{"formula": "rock-salt SnSb", "sg": "Fm-3m", "case": "+2% biaxial strain in the (001) plane", "xc": "DFT (LDA)", "V/N [Å³ per atom]": 29, "experimental value": "unstrained SnSb (Fm-3m): volume = 28.79 Å³/atom (diffraction)"}
{"formula": "Pd4Se", "sg": "P-421c", "case": "+1% uniaxial strain along [001]", "xc": "DFT-r2SCAN", "V/N [Å³ per atom]": 16}
{"formula": "hcp Hf", "sg": "P63/mmc", "xc": "CHGNet 0.3.0 (machine-learned potential)", "V/N [Å³ per atom]": 22, "experimental value": "volume = 22.38 Å³/atom (diffraction)"}
{"formula": "GeC", "sg": "P63/mmc", "case": "initially NiAs-type", "xc": "r2SCAN+D3(BJ)", "V/N [Å³ per atom]": 10}
{"formula": "ruthenium oxide RuO2", "sg": "P42/mnm", "xc": "PET-OMAD-S (machine-learned potential)", "V/N [Å³ per atom]": 10, "experimental value": "volume = 10.45 Å³/atom (diffraction)"}
{"formula": "TiTaWN3", "sg": "Pm", "case": "at 4.5 GPa", "xc": "rev-vdW-DF2", "V/N [Å³ per atom]": 10}
{"formula": "TiSi2O6", "sg": "C2", "case": "under biaxial strain of +0.75% in the (001) plane", "xc": "MACE-MPA-0+D3(BJ) (machine-learned potential)", "V/N [Å³ per atom]": 15}
{"formula": "potassium strontium iron arsenide KSrFe4As4", "sg": "C2/m", "case": "-0.5% uniaxial deformation along [001]", "xc": "SevenNet-0 (machine-learned potential)", "V/N [Å³ per atom]": 19}
{"formula": "aluminum gallium arsenide Al2GaAs3", "sg": "I-4m2", "xc": "SevenNet-l3i5 (machine-learned potential)", "V/N [Å³ per atom]": 24}
{"formula": "cubic perovskite ZrBaO3", "case": "relaxed from Pm-3m", "xc": "MACE-MPA-0 (machine-learned potential)", "V/N [Å³ per atom]": 15, "experimental value": "volume = 14.73 Å³/atom (diffraction)"}
{"formula": "κ-W4Hf9S", "case": "under biaxial strain of +1% in the (0001) plane", "xc": "DFT-PBEsol", "V/N [Å³ per atom]": 20}
{"formula": "fresnoite (TiBa2Si2O8)", "case": "under biaxial strain of -0.75% in the (100) plane", "xc": "rigid-ion Morse (force field)", "V/N [Å³ per atom]": 15, "experimental value": "unstrained TiBa2Si2O8 (P4bm): volume = 14.57 Å³/atom (diffraction)"}
{"formula": "AgAuCd2Bi2 intermetallic", "sg": "R3m", "case": "under biaxial strain of +0.5% in the (0001) plane", "xc": "DFT-PBE", "V/N [Å³ per atom]": 27}
{"formula": "copper zinc oxide CuZn3O4", "sg": "Cm", "xc": "DFT-PBEsol", "V/N [Å³ per atom]": 12}
{"formula": "Cd4HgSe5", "sg": "P3m1", "case": "-1.2% biaxial strain in the (0001) plane", "xc": "DFT-PBEsol", "V/N [Å³ per atom]": 28}
{"formula": "FeGaBa2O4F2", "sg": "I4/mmm", "xc": "CHGNet 0.3.0 (machine-learned potential)", "V/N [Å³ per atom]": 14}
{"formula": "hafnium tantalum carbide HfTa3C4", "sg": "Pmmm", "xc": "DFT-PBE", "V/N [Å³ per atom]": 11}
{"formula": "magnesium tin nitride MgSnN2", "sg": "P3m1", "xc": "PET-OMAD-S (machine-learned potential)", "V/N [Å³ per atom]": 14}
{"formula": "hcp Ir", "sg": "P63/mmc", "case": "at 10 GPa", "xc": "MEAM (force field)", "V/N [Å³ per atom]": 14, "experimental value": "Ir (Fm-3m) at ambient pressure: volume = 14.15 Å³/atom (diffraction)"}
{"formula": "zinc tin oxide ZnSnO3", "sg": "R3c", "xc": "PBE+D3(BJ)", "V/N [Å³ per atom]": 12}
{"formula": "rock-salt ScS", "sg": "Fm-3m", "xc": "WC", "V/N [Å³ per atom]": 17, "experimental value": "volume = 17.23 Å³/atom (diffraction)"}
{"formula": "GeGa2Te4", "sg": "R-3m", "xc": "DFT-PBEsol", "V/N [Å³ per atom]": 26}
{"formula": "Ag3In4", "sg": "Amm2", "xc": "DFT-r2SCAN", "V/N [Å³ per atom]": 22}
{"formula": "α-cristobalite SiO2", "sg": "P41212", "xc": "SevenNet-0 (machine-learned potential)", "V/N [Å³ per atom]": 15, "experimental value": "volume = 14.40 Å³/atom (338 K, diffraction)"}